compound; space group; experiment; theory; V/N [Å^3/atom]
ZnSnGeO5; C2/c; -; SevenNet-0 (machine-learned potential); 13.5
Y2ScRh3; P4/mmm; -; DFT (PBEsol); 18.3
Zr2Ni2InSb; I-42d; -; DFT (PBEsol); 18.6
Nb2Ir2In; P4/mbm; -; r2SCAN meta-GGA; 17.5
RbAg3Se2; C2/m; volume = 24.75 Å³/atom (diffraction); MACE-MPA-0 (machine-learned potential); 26.1
NiIn6Bi2; P-62m; -; r2SCAN meta-GGA; 25.8
ScAgTiSe4; Imma; -; PET-OMAD-S (machine-learned potential); 23.0
AlB2-type tantalum diboride; -; volume = 8.81 Å³/atom (diffraction); DFT (PBEsol); 9.1
SrSbO2Cl; Cmcm; -; r2SCAN meta-GGA; 18.8
SnNb2O6 (tin niobate); C2/c; volume = 12.87 Å³/atom (diffraction); r2SCAN meta-GGA; 13.0
Mn4CoCu7Al4; P-43m; -; MACE-MPA-0 (machine-learned potential); 12.9
Ta4SiSe8; F-43m; -; r²SCAN+SOC; 21.6